First-principles data

GGA-PBE run on 3R-CuFeO₂ (remark: in its own antiferromagnetic order) finished: net magnetic moment μ = 0.00 μ_B/atom; vs observed: saturation moment per atom = 1.25 μB (delafossite, rhombohedral, powder, in a saturating field, 8 K, pulsed-field magnetization)
r²SCAN run on cadmium ferrite (CdFe₂O₄) (remark: in its own antiferromagnetic order) finished: net magnetic moment μ = 0.00 μ_B/atom
r2SCAN+D4 run on D022 VPt₃ (I4/mmm) (remark: in its own antiferromagnetic order) finished: net magnetic moment μ = 0.00 μ_B/atom; vs observed: saturation moment per atom = 0.025 μB (4.2 K, high-field magnetization to 150 kOe)
AM05 run on hcp Dy (remark: 4f moments left out) finished: net magnetic moment μ = 0.00 μ_B/atom; vs observed: saturation moment per atom = 10.2 μB (0 K)
rev-vdW-DF2 run on CeSn₃ (Pm3̄m) (remark: in its own antiferromagnetic order) finished: net magnetic moment μ = 0.00 μ_B/atom
MS2 run on NiWO₄ (P2/c) (remark: in its own antiferromagnetic order) finished: net magnetic moment μ = 0.00 μ_B/atom
GGA-PBEsol run on GdRh₂Si₂ (I4/mmm) (remark: in its own antiferromagnetic order) finished: net magnetic moment μ = 0.00 μ_B/atom
revPBE run on L12 FeNi₃ finished: net magnetic moment μ = 1.22 μ_B/atom; vs observed: saturation moment per atom = 1.2 μB (Cu3Au type, ordered, approximate)
r²SCAN run on C14 Laves phase TaFe₂ finished: net magnetic moment μ = 1.43 μ_B/atom
r2SCAN+rVV10 run on alabandite (MnS) (remark: in its own antiferromagnetic order) finished: net magnetic moment μ = 0.00 μ_B/atom
r2SCAN+rVV10 run on C15 ZrV₂ (remark: in its own antiferromagnetic order) finished: net magnetic moment μ = 0.00 μ_B/atom
BLYP run on blythite (Mn₅Si₃O₁₂) (remark: in its own antiferromagnetic order) finished: net magnetic moment μ = 0.00 μ_B/atom
HSE06+D3 run on rock-salt VN (Fm3̄m) (remark: in its own antiferromagnetic order) finished: net magnetic moment μ = 0.00 μ_B/atom
revPBE+D3 run on B2 HfCo finished: net magnetic moment μ = 0.45 μ_B/atom
GGA-PBE run on B2 ScIr (Pm-3m) finished: net magnetic moment μ = 0.00 μ_B/atom
revTPSS run on CrBr3 (R-3) (remark: it relaxed far from the starting structure) finished: net magnetic moment μ = 0.75 μ_B/atom; vs observed: saturation moment per atom = 0.75 μB (extrapolated to 0 K)
revPBE run on Co₃Al₂Si₃O₁₂ garnet (remark: in its own antiferromagnetic order) finished: net magnetic moment μ = 0.00 μ_B/atom
RPBE run on C15 LuRh₂ (Fd3̄m) finished: net magnetic moment μ = 0.00 μ_B/atom
BEEF-vdW run on chalcopyrite MnGeAs₂ (remark: in its own antiferromagnetic order) finished: net magnetic moment μ = 0.00 μ_B/atom
revTPSS run on calcite-type NiCO₃ (remark: in its own antiferromagnetic order) finished: net magnetic moment μ = 0.00 μ_B/atom
rVV10 run on Magnéli phase Ti₄O₇ finished: net magnetic moment μ = 0.08 μ_B/atom
r2SCAN+rVV10 run on rock-salt TmTe (Fm3̄m), 4f in valence (remark: in its own antiferromagnetic order) finished: net magnetic moment μ = 0.00 μ_B/atom
PBE+U run on zircon-type YCrO₄ finished: net magnetic moment μ = 0.17 μ_B/atom
BLYP run on CrB (Cmcm) finished: net magnetic moment μ = 0.00 μ_B/atom